InN by GFN1-xTB (tight binding) → volume 17.4 Å³/atom [observed: volume 15.39 Å³/atom (diffraction)]
orthorhombic InCuAgRu (Pmmm, No. 47) by vdW-DF-cx → volume 15.5 Å³/atom
rhombohedral MnFeSSe (R3m, No. 160), -2.4% (10-10) biaxial strain by MACE-MPA-0 (machine-learned potential) → volume 17.1 Å³/atom
tetragonal ordered Sn0.25Si0.25Ge0.5 (P-4m2, No. 115) by PET-MAD-S 1.6 (machine-learned potential) → volume 24.9 Å³/atom
trigonal MgBa2Br6 (P-3m1, No. 164) by DFT-PBE → volume 35.2 Å³/atom
MgGe2O5 (Cmcm), at 5 GPa by MACE-MPA-0 (machine-learned potential) → volume 10.7 Å³/atom
triclinic HgMgAg2As2S6 (P1, No. 1) by DFT-PBEsol → volume 20.9 Å³/atom
In5AsSb4 (R3m) by DFT (LDA) → volume 32.4 Å³/atom
orthorhombic Sn2NiCu5 (Pmm2, No. 25), uniaxial strain ε = -0.8% along [010] by DFT-PBE → volume 14.2 Å³/atom
tetragonal Sn2FeNiSm (I-4m2, No. 119) by MACE-MPA-0 (machine-learned potential) → volume 20.6 Å³/atom
ZrTiN2 (P4/mmm), -1.2% biaxial strain in the (001) plane by MACE-MPA-0 (machine-learned potential) → volume 10.9 Å³/atom
Cs2TlGaBr3F3 (R3m) by PET-MAD-S 1.6 (machine-learned potential) → volume 28.1 Å³/atom
trigonal Zn2MgO3 (P3m1, No. 156), pressure: 16 GPa by SevenNet-l3i5 (machine-learned potential) → volume 11.1 Å³/atom
tetragonal Cu3AsSe4 (I-42m, No. 121), pressure: 1.5 GPa by CHGNet 0.3.0 (machine-learned potential) → volume 21.6 Å³/atom
cubic PbK2F6 (Fm-3m, No. 225) by DFT (LDA) → volume 15.6 Å³/atom
NiCu2Zn (P4/mmm), +0.8% biaxial strain in the (001) plane by CHGNet 0.3.0 (machine-learned potential) → volume 12.0 Å³/atom [observed: unstrained NiCu2Zn (P4/mmm): volume 12.01 Å³/atom (diffraction)]